At the LAK level, Pb3ZrSn2O9 (space group Amm2) (remark: doubtful: it includes the strain energy of another functional's geometry) shows a formation energy per atom of -2.13 eV atom⁻¹.
According to DFT-PBEsol, LiSc (space group P4/mmm) has a formation energy per atom of 0.26 eV atom⁻¹.
According to DFT-PBE, CoPtAl2 (space group #123) has a formation energy per atom of -0.77 eV atom⁻¹.
According to MACE-MPA-0 (machine-learned potential), BaAl2TiO6 (space group R-3) has a formation energy per atom of -3.12 eV atom⁻¹.
At the DFT (LDA) level, InAlO3 (space group #12) (remark: doubtful: it includes the strain energy of another functional's geometry) shows a formation energy per atom of -2.59 eV atom⁻¹.
At the DFT (r2SCAN) level, SnSi2Ge3 (space group #44) shows a formation energy per atom of 0.05 eV atom⁻¹.
According to r2SCAN+D3(BJ), β-InSe has a formation energy per atom of -0.67 eV atom⁻¹. When InSe (phase not stated) is measured, the formation enthalpy is -120 kJ/mol, or -0.622 eV/atom.
According to DFT-PBEsol, γ-Nb4N3 has a formation energy per atom of -1.21 eV atom⁻¹.
At the DFT-PBEsol level, InGa4P3As2 (space group #8) shows a formation energy per atom of -0.32 eV atom⁻¹.
According to DFT (r2SCAN), SnPtS2Se2 (space group #6) (remark: doubtful: it includes the strain energy of another functional's geometry) has a formation energy per atom of -0.47 eV atom⁻¹.
According to SevenNet-l3i5 (machine-learned potential), In5GaPAs5 (space group Cm) has a formation energy per atom of -0.25 eV atom⁻¹.
According to DFT (r2SCAN), wurtzite InSb (space group #186) has a formation energy per atom of -0.24 eV atom⁻¹. Experimentally, InSb (F-43m) has a formation enthalpy of -30.5 kJ/mol.
At the PET-OMat-S+D3(BJ) (machine-learned potential) level, a sheet of HfSn2Se6 (space group C2/m) (1 layer) shows a formation energy per atom of -0.57 eV atom⁻¹.
At the PET-MAD-S 1.6 (machine-learned potential) level, Cd3ZnSeSTe2 (space group Cm) shows a formation energy per atom of -0.67 eV atom⁻¹.
At the DFT-PBEsol level, Mg8Te3SSe4 (space group #166) shows a formation energy per atom of -1.08 eV atom⁻¹.
At the PET-OMat-S (machine-learned potential) level, PdNiGe (space group P4/nmm) shows a formation energy per atom of -0.46 eV atom⁻¹.
At the r2SCAN+rVV10 level, SnPbSi3Ge5 (space group #1) (remark: doubtful: it includes the strain energy of another functional's geometry) shows a formation energy per atom of 0.10 eV atom⁻¹.
According to DFT-PBE, CaHfTe3 (space group #62) has a formation energy per atom of -1.06 eV atom⁻¹.
At the vdW-DF-cx level, ordered Hf0.5Ti0.5Si (space group #31) (remark: doubtful: it includes the strain energy of another functional's geometry) shows a formation energy per atom of -0.83 eV atom⁻¹.
According to r2SCAN+D3(BJ), a sheet of InGaSSe (space group #156) (1 ML) (remark: doubtful: it includes the strain energy of another functional's geometry) has a formation energy per atom of -0.63 eV atom⁻¹.
At the PET-OMat-S (machine-learned potential) level, ZnCdSeS (space group #6) shows a formation energy per atom of -0.68 eV atom⁻¹.
At the PET-OMat-S (machine-learned potential) level, Mn2GaAl (space group Pmmm) shows a formation energy per atom of -0.23 eV atom⁻¹.
At the PET-MAD-S 1.6+D3(BJ) (machine-learned potential) level, a sheet of ordered Sb2S1.5Te1.5 (space group #8) (1 ML) shows a formation energy per atom of -0.18 eV atom⁻¹.
At the optB86b-vdW level, Co3B (space group #62) (remark: doubtful: it includes the strain energy of another functional's geometry) shows a formation energy per atom of -0.19 eV atom⁻¹.